Computed values

At the PET-OMAD-S (machine-learned potential) level, TiNb2Mo3N6 in P3m1 shows an elastic stiffness constant C44 of 231.3 GPa, a Poisson's ratio (Voigt–Reuss–Hill average) of 0.251, a polycrystalline longitudinal sound velocity of 8.311 km s⁻¹, a transverse acoustic velocity vT in polycrystalline form of 4.793 km s⁻¹ and a θD from elastic constants of 735.0 K.
At the HSE06@PBE level, cubic perovskite LAO (+2% biaxial strain in the (111) plane) shows a theoretical Eg (direct) of 5.158 eV. Experimentally, unstrained LaAlO3 (perovskite, R-3c) has a band gap of 5.6 eV.
According to rSCAN, Al2HfO6Sr in P4/mmm has a theoretical Eg (direct) of 3.218 eV.
At the MACE-MPA-0 (machine-learned potential) level, AlAs2In5P4 in P3m1 (-2% biaxial strain in the (0001) plane) shows a strain energy of 9.267 meV/atom and an average in-plane stress (tensile positive) of -2.877 GPa.
At the PBEsol level, CsCl-type AgLa shows an elastic stiffness constant C44 of 23.79 GPa, a Poisson's ratio (Voigt–Reuss–Hill average) of 0.383, a polycrystalline longitudinal sound velocity of 3.145 km s⁻¹, a transverse acoustic velocity vT in polycrystalline form of 1.369 km s⁻¹ and a θD from elastic constants of 154.6 K. In experiments on it, the C44 is 20.9 GPa (270 K, elastic constant measurement) and the Debye temperature is 125 K (cubic, calorimetric).
At the PBEsol level, fluorite-type Ga2Pt in Fm-3m shows an average distance from each atom to its closest neighbor of 2.568 Å, a lattice constant a of 5.931 Å and a ⟨dNN⟩ (Ga site, 4-fold coordination) of 2.568 Å. Experimentally, it has a = 5.911 Å (fluorite).
At the PBEsol level, MgO2Zn in P3m1 (+1.5% biaxial strain in the (0001) plane) shows a mh* (harmonic average over directions) of 0.821 m₀, a strain energy of 3.926 meV/atom and an average in-plane stress (tensile positive) of 3.684 GPa.
At the MACE-MPA-0 (machine-learned potential) level, AlBiFe2O6 in R3 shows an atomic volume of 11 Å³/atom.
According to PBEsol, C4Ta2TiV in P2/m (+2% biaxial strain in the (001) plane) has a longest C–X distance (X = first-shell neighbor) of 2.219 Å and an εzz (z normal to the (001) plane) of -1.226 %.
According to PBE, tetragonal BTO (remark: without LO-TO splitting) has a highest optical phonon frequency at Γ of 572 cm^-1. Experimentally, BaTiO3 (P4mm) has a highest zone-centre phonon of 515 cm⁻¹ (single crystal, Raman).
At the rigid-ion Morse (force field) level, Ba2O6SnTi in Pmm2 (at 3 GPa) (remark: doubtful) shows an atomic volume of 13 Å³/atom.
At the MACE-MPA-0 (machine-learned potential) level, AgIn2Ni in P2/m shows a bulk modulus B0 of 73 GPa.